Computed values

[r2SCAN+rVV10] Cu8Co (001) (#139), 7.1 Å film: magnetic moment per atom = 0.21 μB/atom
[DFT (PBEsol)] ErFe2Si2 (I4/mmm): DOS near EF (about ±0.2 eV) = 2.138 states/eV per atom, spin polarization near the Fermi level = -74.93 %, maximum spin magnetic moment on a single atom = 2.634 μB
[r2SCAN+rVV10] MoSnSe4 (#8): average interlayer spacing = 6.058 angstrom
[SevenNet-0 (machine-learned potential)] Mg3HfCo8 (P3m1), neutral Co vacancy (site 1 of 4), 36-atom cell, from the pure elements: defect formation energy = 1.13 eV
[HSE06+D3(BJ)] PtSn4S10 (#164): theoretical widest DOS gap near the Fermi level EF = 1.581 eV, theoretical ε(lowest unoccupied) − ε(highest occupied) = 1.581 eV
[GAM] MnZnCa3O6 (#167) (remark: not the ground state): maximum spin magnetic moment on a single atom = 2.960 μB [measured: ordered moment 2.36 μB (for Mn, at 5 K, by neutron diffraction, on a powder)]
[HSEsol] LaNi2SnP (P4/nmm), (100) surface, 10.6 Å film: DOS near EF (about ±0.2 eV) = 0.444 states/eV per atom
[HLE17] CdHg2Te3 (I-4m2), (100) surface, 9.2 Å film: electron affinity χ = 5.18 eV
[vdW-DF] MnFe3PtPd (Pmm2), (110) surface, 8.5 Å film: theoretical energy gap = 0.00 eV
[r2SCAN meta-GGA] Fe2Mn5Cr (#139), neutral Fe-on-Mn antisite (Fe_Mn) (next to 2 Cr, 4 Fe and 6 Mn), 32-atom cell, from the pure elements (remark: doubtful: the cell may not be fully relaxed): defect formation energy = -0.33 eV
[HSE06 hybrid DFT] Mg6SeSTe4 (#8): ρ_calc = 3.512 g cm⁻³, average distance from each atom to its closest neighbor = 2.601 angstrom, cell length a = 7.616 angstrom, length of lattice vector b = 13.25 angstrom, lattice parameter c = 7.616 angstrom, cell angle beta (conventional cell) = 109.3 degrees
[HSE06 hybrid DFT] Mo2SiGe3 (010) (#8), 9.8 Å film (remark: doubtful: it includes the strain energy of another functional's geometry): specific surface energy = 2.47 J/m²